Computed values

* ordered Cd0.5Hg0.5S0.25Te0.75 (Pm, monoclinic): PBE+D3(BJ) calculated band gap 0.0 eV
* O2Si (Ima2, orthorhombic), at 8 GPa: HSE06@PBE calculated smallest direct gap 7.854 eV; vs experiment: O2Si (P42/mnm) at ambient pressure: optical gap = 8.75 eV (single crystal, 290 K, optical absorption threshold)
* BiO3Ru (R3c, rhombohedral), -1.5% biaxial strain in the (0001) plane: GGA-PBEsol volume 12 Å³/atom
* ZrHfSiGe (Pmm2): PET-OMAD-S (machine-learned potential) volume 18 Å³/atom
* Pt2GeSi (P4/mmm): r²SCAN volume 16 Å³/atom
* B19 PdTi, +1.5% uniaxial strain along [010]: PET-MAD-S 1.6 (machine-learned potential) (remark: without LO-TO splitting) highest zone-center phonon frequency 242 cm-1
* Cl2Li5PS4 (Amm2, orthorhombic), +0.75% uniaxial strain along [010]: PET-MAD-S 1.6+D3(BJ) (machine-learned potential) volume 18 Å³/atom
* Ag5Zn3 (Pm, monoclinic): SevenNet-0 (machine-learned potential) shear modulus (Hill average) 11.72 GPa, Young's modulus (Hill average) 33.57 GPa